DFT results

As measured, IrPdB (Fdd2) has a volume of 12.26 Å³/atom (diffraction).
Q: What does DFT (r2SCAN) give for IrPdB (space group P21/m)?
A: The volume per atom is 12.5 A^3/atom.

Task: estimate the DFT (r2SCAN) result for LaYSi (space group P4/nmm).
Answer: volume per atom 28.3 A^3/atom

Experiment gives SrZnSb2 (Pnma) a volume of 28.08 Å³/atom (diffraction).
Q: What does r2SCAN+rVV10 give for SrZnSb2 (space group I4/mmm)?
A: The volume per atom is 27.4 A^3/atom.

Task: estimate the r2SCAN+U result for BaCoRuO5 (space group P-1).
Answer: volume per atom 13.0 A^3/atom

Task: estimate the DFT (r2SCAN) result for HfTi2Zn (space group P4/mmm).
Answer: volume per atom 17.5 A^3/atom

Experimentally, HfZn2 (Fd-3m) has a volume of 16.34 Å³/atom (diffraction).
Q: What does DFT (r2SCAN) give for HfZn2 (space group P63/mmc)?
A: The volume per atom is 16.6 A^3/atom.

As measured, Rb6Ba4Cu12Se13 (Im-3) has a volume of 25.77 Å³/atom (273 K, diffraction).
Task: estimate the r2SCAN+rVV10 result for Rb6Ba4Cu12Se13 (space group Im-3).
Answer: volume per atom 25.1 A^3/atom

Q: What does DFT (r2SCAN) give for Mg2IrAl3 (space group R-3m)?
A: The volume per atom is 16.6 A^3/atom.

Task: estimate the DFT (r2SCAN) result for Sr3Ge2Si2 (space group C2/m).
Answer: volume per atom 26.7 A^3/atom

Task: estimate the DFT (r2SCAN) result for Sc4Rh2CuIn (space group R-3m).
Answer: volume per atom 18.1 A^3/atom

Q: What does r2SCAN+rVV10 give for CdSbO2F (space group P21/m)?
A: The volume per atom is 15.2 A^3/atom.

Task: estimate the DFT (r2SCAN) result for NaCeVO5 (space group C2/c).
Answer: volume per atom 15.4 A^3/atom

Task: estimate the DFT (r2SCAN) result for CoZnSn (space group Pnma).
Answer: volume per atom 16.7 A^3/atom

Task: estimate the DFT (r2SCAN) result for Ca2Ni3GaAs4 (space group P-4m2).
Answer: volume per atom 17.1 A^3/atom

Q: What does r2SCAN+rVV10 give for Cs8O3Br2 (space group C2/m)?
A: The volume per atom is 39.9 A^3/atom.

Q: What does DFT (r2SCAN) give for Ti2CoNi (space group P4/mmm)?
A: The volume per atom is 13.4 A^3/atom.